crystal & symmetry & system & functional & remark & result & measured \\
\hline
wurtzite indium monophosphide & - & Mo_In, sublattice concentration 1/18 & DFT-r2SCAN & - & total magnetic moment per cell 1 Bohr magnetons; largest local magnetic moment (spin contribution) 0.669 Bohr magnetons & - \\
Cd2Zn3S5 & C2 & (100) surface, 8.8 Å film & PBEsol+D3(BJ) & - & electron affinity 4.40 eV & - \\
LaYRuCu & - & (110) film, about 7 Å thick & rev-vdW-DF2 & - & density of states within about 0.2 eV of the Fermi energy 0.735 states/eV per atom & - \\
GaCdAgTe3 & Cm & - & DFT-r2SCAN & doubtful: the gap is so narrow that the bands may be inverted & effective mass of electrons 0.06 m₀ & - \\
ZrHf3Be8 & Fmmm & - & DFT-r2SCAN & - & volumetric mass density 7.325 g/cm^3; average nearest-neighbor distance ⟨dNN⟩ 2.351 Å; a-axis lattice constant 6.383 Å; lattice parameter b 7.572 Å; length of lattice vector c 13.11 Å; average distance between Hf and its 12 nearest neighbours 2.703 Å & - \\
Nb11W5 & Pm-3m & neutral Nb vacancy (next to 3 Nb and 5 W), 32-atom cell, W-rich & PET-OMAD-S (machine-learned potential) & - & formation energy 3.70 eV & - \\
Sb3As5Se12 & Pm & - & DFT (LDA) & doubtful: it includes the strain energy of another functional's geometry & ΔEf -0.12 eV atom⁻¹ & - \\
Al2In3P4Sb & Cm & V_Al^× (next to 1 P and 3 Sb), 30-atom supercell, referenced to the pure elements & DFT-HSE06 & doubtful: it includes the strain energy of another functional's geometry & formation energy 3.31 eV & - \\
NiRh3 & Pmmm & (1 1 0) facet, 10.8 Å thick film & DFT-r2SCAN & - & work function φ 5.15 eV & - \\
InPdZr6 & I4/mmm & - & WC & - & density of states within about 0.2 eV of the Fermi energy 0.859 states/eV per atom & - \\
ZnCoIr2 & - & thin film exposing the (100) face, ~9 Å thick, outermost Co replaced by Mn & PBEsol+DMFT & - & largest paramagnetic-state d-shell local moment at long times 3.681 Bohr magnetons; largest instantaneous d-shell magnetic moment 3.803 Bohr magnetons & - \\
RuTaGe & P-6m2 & (11-20) facet, 8.5 Å thick film & DFT-HSE06 & doubtful: it includes the strain energy of another functional's geometry & E_surf 2.56 J m⁻² & - \\
Ge2Si5C5Sn2 & R3m & Ge_Sn^× (site 1 of 2), cell size N_atoms = 42 & DFT-HSE06 & - & density of states within about 0.4 eV of the Fermi energy 0.106 states/eV per atom & - \\
AlCrTa6C4 & P-6m2 & V_Ta^× (site 1 of 3), 48-atom supercell, referenced to the pure elements & PET-OMat-S (machine-learned potential) & - & formation energy 3.12 eV & - \\
Ni8Y3Ca & Cm & - & DFT-PBEsol & - & density of states within about 0.4 eV of the Fermi energy 0.781 states/eV per atom & - \\
HfPbK2Se4 & P2/m & K_Pb^×, 32-atom supercell, referenced to the pure elements & PET-OMat-S (machine-learned potential) & - & formation energy -0.43 eV & - \\
AlCu5Ni2Pt2 & C2 & (1 0 0) facet, 6.3 Å thick film & r2SCAN+rVV10 & - & work function φ 5.07 eV & - \\
ZrHfS2Te2 & - & freestanding sheet & r2SCAN+rVV10 & - & electron affinity 4.98 eV & - \\
Rh2BaP2 & I4/mmm & Fe_Rh, sublattice concentration 1/10 & DFT-r2SCAN & - & substitution energy E_sub 0.68 eV & - \\
TlPdGd & P-62m & - & DFT-PBEsol & - & density of states within about 0.2 eV of the Fermi energy 0.748 states/eV per atom; near-EF spin polarization -12.08 %; largest local magnetic moment (spin contribution) 7.018 Bohr magnetons & - \\
CsCl-type GaCo & - & Li_Ga, sublattice concentration 1/16 & r2SCAN+SOC & - & density of states within about 0.4 eV of the Fermi energy 0.429 states/eV per atom & - \\
Pb3SnSe4 & C2/m & (010) surface, 10.7 Å film & DFT-r2SCAN & - & electron affinity 4.32 eV & - \\
Sc2Ge & P4/nmm & (1 0 0) facet, 10.1 Å thick film & v2-sregTM & - & density of states within about 0.2 eV of the Fermi energy 1.007 states/eV per atom & - \\
Y3Zn2Ga & P4/mmm & (110) surface, 7.5 Å film & WC & doubtful: it includes the strain energy of another functional's geometry & E_surf 1.32 J m⁻² & - \\
Nb3B4 & Immm & - & DFT-r2SCAN & - & volume per atom 10.5 Å³/atom & volume 10.97 Å³/atom (diffraction) \\
In3Al5Hg2Sb8Te2 & Pm & - & DFT-PBEsol & - & ΔEf -0.10 eV atom⁻¹ & - \\
WAs & I41md & (110) surface, 5.9 Å film & DFT-PBEsol & - & calculated Eg 0.00 eV & - \\
BiNi2Sc5 & I4/mcm & Sc_i^×, 32-atom supercell, referenced to the pure elements & DFT-PBEsol & - & formation energy 2.05 eV & - \\
OsCdF6 & R-3 & V_Cd^×, cell size N_atoms = 32 & DFT-PBEsol & - & density of states within about 0.4 eV of the Fermi energy 0.292 states/eV per atom; near-EF spin polarization -93.96 %; total magnetic moment per cell 10 Bohr magnetons & - \\
ZrTe2 & C2/m & - & DFT-r2SCAN & - & a-axis lattice constant 11.45 Å; lattice parameter b 3.916 Å; length of lattice vector c 8.538 Å; volumetric mass density 7.049 g/cm^3; average nearest-neighbor distance ⟨dNN⟩ 2.939 Å; lattice parameter β (conventional cell) 121.5 degrees & ZrTe2 (P-3m1): density 6.38 g/cm³ \\
bismuth oxyselenide & I4/mmm & Si_Se, sublattice concentration 1/5 & DFT-r2SCAN & - & total magnetic moment per cell 2 Bohr magnetons & - \\
AgTi3 & P4/nmm & (1 0 0) facet, 5.7 Å thick film & DFT-HSE06 & doubtful: the cells may differ in a second way, such as a distortion that only some of them made, so their differences needn't come from the stated change & work function φ 3.67 eV & - \\